Calculated properties

DFT-PBE run on MnCoPt (space group I4mm) finished: density of states within about 0.4 eV of the Fermi level = 1.064 states/eV per atom, largest spin moment on one atom = 3.238 μB
DFT (LDA) run on LiNbO2 (space group P3m1), at 6 GPa finished: density of states within about 0.4 eV of the Fermi level = 0.265 states/eV per atom
r2SCAN+rVV10 run on Ni8As6BiSb (space group Fmm2), uniaxially strained by +3% along [001] finished: density of states within about 0.4 eV of the Fermi level = 0.581 states/eV per atom
revPBE+D3(BJ) run on Sn3C2Ge (space group P3m1) finished: density of states within about 0.4 eV of the Fermi level = 0.157 states/eV per atom
DFT-PBE run on HfCo6Ge6 (space group P6/mmm), biaxially strained by -2.4% in the (0001) plane finished: density of states within about 0.4 eV of the Fermi level = 0.653 states/eV per atom
optB88-vdW run on Ti2WMoTe8 (space group P-6m2), +0.8% uniaxial strain along [1-100] finished: density of states within about 0.4 eV of the Fermi level = 0.402 states/eV per atom
DFT-PBEsol run on Fe3P (space group I-4), uniaxially strained by +0.5% along [001] finished: density of states within about 0.4 eV of the Fermi level = 0.969 states/eV per atom, spin polarisation near the Fermi level = -21.84 %, largest spin moment on one atom = 2.054 μB, energy relative to the unstrained cell = 0.245 meV/atom, uniaxial stress, positive in tension = 1.256 GPa; vs observed: unstrained Fe3P (I-4): ordered moment 1.25 μB (for Fe, neutron diffraction)
DFT-PBEsol run on ζ-Mn2N, uniaxially strained by +2.4% along [001] finished: density of states within about 0.4 eV of the Fermi level = 0.770 states/eV per atom, spin polarisation near the Fermi level = 3.89 %, largest spin moment on one atom = 2.110 μB; vs observed: unstrained Mn2N (orthorhombic, Pbcn): ordered moment 1.6 μB (for Mn, 120 K)
BLYP run on Chevrel-phase NaMo6Se8, at 8 gigapascals finished: density of states within about 0.4 eV of the Fermi level = 0.514 states/eV per atom
WC run on GaB5P3As3 (space group P3m1) finished: density of states within about 0.4 eV of the Fermi level = 0.157 states/eV per atom
DFT-PBEsol run on InSb (space group P6_3/mmc) finished: density of states within about 0.4 eV of the Fermi level = 0.543 states/eV per atom, energy relative to the wurtzite structure = 99.01 meV/atom
DFT-PBEsol run on CoAg3Cu2Sn6 (space group P-3m1), ε = +3% along [11-20], all other strain components zero finished: density of states within about 0.4 eV of the Fermi level = 0.482 states/eV per atom, energy relative to the unstrained cell = 6.150 meV/atom, uniaxial stress, positive in tension = 3.237 GPa
DFT-r2SCAN run on ZrPdNi2Si4 (space group Pm) finished: density of states within about 0.4 eV of the Fermi level = 0.396 states/eV per atom
DFT (LDA) run on ZrMoSi4 (space group P2), uniaxially strained by +1.6% along [001] finished: density of states within about 0.4 eV of the Fermi level = 0.301 states/eV per atom, energy relative to the unstrained cell = 2.975 meV/atom, uniaxial stress, positive in tension = 4.163 GPa
WC+SOC run on rock salt TiC finished: density of states within about 0.4 eV of the Fermi level = 0.161 states/eV per atom
optB88-vdW run on HfTi4Se10 (space group P-3m1), -3.6% (0001) biaxial strain, out-of-plane dimension fixed finished: density of states within about 0.4 eV of the Fermi level = 0.290 states/eV per atom, energy relative to the unstrained cell = 28.61 meV/atom, mean in-plane stress, positive in tension = -5.815 GPa